Calculated properties

Formula, Space group, System, Method, Volume [Å3/atom], lab value
TaSiAs, P4/nmm, -, DFT (PBE), 16, volume 16.03 Å³/atom (diffraction)
wurtzite MgTe, -, under biaxial strain of -1.5% in the (0001) plane, MACE-MPA-0+D3(BJ) (machine-learned potential), 32, unstrained MgTe (P63mc): volume 32.42 Å³/atom (diffraction)
YHg, #221, -, CHGNet 0.3.0 (machine-learned potential), 26, volume 24.96 Å³/atom (diffraction)
SnGeSi2O8, Pmmm, +1.6% uniaxial strain along [010], MACE-MPA-0+D3(BJ) (machine-learned potential), 10, -
LaScO3, #156, -, DFT (r2SCAN), 14, LaScO3 (Pnma): volume 13.31 Å³/atom (diffraction)
3C-SiC, F-43m, -, DFT (LDA), 10, volume 10.35 Å³/atom (diffraction)
Co4HfZrSi4, #65, -, DFT (PBE), 13, -
NbW2MoSe8, #187, -, PBE+D3(BJ), 20, -
MgCdZnO3, #156, -, DFT (PBE), 14, -
Ta2Nb3C5, #166, under biaxial strain of +1% in the (0001) plane, DFT (PBE), 11, -
LaYHf2O7, Imma, +1% biaxial strain in the (100) plane, DFT (PBEsol), 13, -
Ru7Co, #123, +1.6% [001] uniaxial strain, GFN1-xTB (tight binding), 14, -
WTaS3Se, #156, -, DFT (LDA), 18, -
CsCl-type CsBr, -, under biaxial strain of +2.4% in the (110) plane, PET-OMAD-S (machine-learned potential), 39, -
ZrO2, Pca21, -, SevenNet-l3i5 (machine-learned potential), 12, volume 11.28 Å³/atom (diffraction)
ZrPbSi2O8, #47, P = 7.5 GPa, PET-OMAD-S (machine-learned potential), 10, -